DFT results

Formula	Space group	Case	Functional	EA [eV]	observed
In4CuAg3Te8(001) surface	P-4, #81	terminated by half a layer of AgIn over 2 Te, AgIn, 2 Te and CuIn, from the bulk band edges	HSE06 hybrid DFT	4.18	-
Ga4HgSb4Te(01-120) surface	R3m, #160	terminated by Ga4HgSb4Te over Ga4HgSb4Te, from the bulk band edges	HSE06 hybrid DFT	4.36	-
SnBeCu2Se4(110) surface	I-4, #82	terminated by Se over CuBe, from the bulk band edges	HSE06 hybrid DFT	5.01	-
CaLaPS	R3m	(11-20) surface, ending in CaLaPS over CaLaPS, from the bulk band edges	r2SCAN+rVV10	3.18	-
ordered AgCd0.5Zn1.5GaS4(010) surface	P1, #1	terminated by S over Ag, from the bulk band edges	HSE06 hybrid DFT	4.05	-
Ag2BaGeS4(001) surface	I-42m, #121	terminated by half a layer of Ag over 2 S, from the bulk band edges	HSE06 hybrid DFT	3.74	-
perovskite TaSrO2N(110) surface	-	terminated by Sr2O2 over O, from the bulk band edges	HSE06 hybrid DFT	0.66	-
CsEuBr3	Pnma	(100) surface, ending in 2 Br over Cs, from the bulk band edges	HSE06 hybrid DFT	2.22	-
ordered In1.75Ga0.25O3(110) surface	C2/c, #15	terminated by InO3 over 2 In, from the bulk band edges	r2SCAN meta-GGA	4.54	-
MoRb2S4(101) surface	Pnma, #62	terminated by Rb over 2 S, S, Mo, Rb, RbS2 and S, from the bulk band edges	HSE06 hybrid DFT	3.19	-
VTiMnSe2S2(010) surface	Cm, #8	terminated by VTiMnSe2S2 over VTiMnSe2S2, from the bulk band edges	r2SCAN meta-GGA	4.98	-
orthorhombic Sb2Se3(100) surface	Pnma, #62	terminated by Se over Sb, from the bulk band edges	HSE06 hybrid DFT	4.30	Sb2Se3 (Pnma): electron affinity = 4.15 eV
Y2Ba3O6(001) surface	I4/mmm, #139	terminated by O over Ba, from the bulk band edges	HSE06 hybrid DFT	1.00	-
BaV2(P2O7)2	P-1	(01-1) surface, ending in O (out of VO) over V (out of VO) and O, from the bulk band edges	r2SCAN+U	4.17	-
CaV2O6	C2/m	(20-1) surface, ending in O over V, from the bulk band edges	HSE06 hybrid DFT	5.21	-
wurtzstannite HgCu2GeS4(010) surface	-	terminated by 2 S over 2 Cu, from the bulk band edges	HSE06 hybrid DFT	4.56	-
CrLaO3(001) surface	Pnma, #62	terminated by 2 O over O, from the bulk band edges	r2SCAN+U	2.34	-
InPd2Hf2Sb(001) surface	I-42d, #122	terminated by Hf2InSb over 2 Pd, from the bulk band edges	r2SCAN meta-GGA	3.83	-
Cu10Hg3Zn2Sn5S20	C2	(001) surface, ending in Hg over S, Cu, S, Sn and S, from the bulk band edges	HSE06 hybrid DFT	4.99	-
NaNpO5C(110) surface	Pmn21, #31	terminated by Na over O, from the bulk band edges	r2SCAN meta-GGA	4.17	-
Nb2Mg2O7(021) surface	C2/m, #12	terminated by O over O, from the bulk band edges	HSE06 hybrid DFT	4.45	-
AgInTeSe	Cc	(110) surface, ending in Ag over Te, from the bulk band edges	HSE06 hybrid DFT	4.68	-
La6Ti3S14	P3	(10-10) surface, ending in S over S, La, TiS and LaS, from the bulk band edges	r2SCAN meta-GGA	3.90	-
M'-TaLuO4(11-1) surface	-	terminated by O over O, O and TaO, from the bulk band edges	HSE06 hybrid DFT	2.69	-
alpha-AgF2	Pbca	(001) surface, ending in F over Ag, from the bulk band edges	HSE06 hybrid DFT	6.04	-
C12H12BN8Tl	P-1	(100) surface, ending in Tl over H, from the bulk band edges	r2SCAN+rVV10	0.95	-
RuAgO3(01-12) surface	R-3, #148	terminated by O over Ru, from the bulk band edges	HSE06 hybrid DFT	4.95	-
Ba2OTe	P4/nmm	(101) surface, ending in Te over Ba, from the bulk band edges	r2SCAN+rVV10	2.77	-
hexagonal YH3(11-20) surface	P63cm, #185	terminated by half a layer of H over 3 H, from the bulk band edges	HSE06 hybrid DFT	4.20	-
TiAlCe3S7(10-11) surface	P63, #173	terminated by half a layer of S over S, from the bulk band edges	r2SCAN meta-GGA	4.27	-
orthorhombic GeS(100) surface	Pnma, #62	terminated by Ge over S, from the bulk band edges	r2SCAN+rVV10	3.68	GeS (Pnma): electron affinity = 4.11 eV (photoemission ionisation energy minus band gap)
Mg2BaP2(10-10) surface	P-3m1, #164	terminated by half a layer of Ba over MgP, from the bulk band edges	r2SCAN+rVV10	1.55	-